Computed values

ZrTiO4 in Pmn21 (+0.8% biaxial strain in the (010) plane) was studied in DFT (PBEsol), where its atomic volume equals 18.9 Å³ per atom. metallic rhodium (under 6 GPa pressure) was studied in GFN1-xTB (tight binding), where its atomic volume equals 13.8 Å³ per atom. When Rh (Fm-3m) at ambient pressure is measured, the volume is 13.75 Å³/atom (diffraction). Within rev-vdW-DF2, ZnSnO₂ in R3̄m, #166 is found to have an atomic volume of 15.4 Å³ per atom. Within PET-OMat-S (machine-learned potential), 4H-Cu in P63/mmc is found to have an atomic volume of 11.8 Å³ per atom. As measured, Cu (Fm-3m) has a volume of 11.50 Å³/atom (diffraction).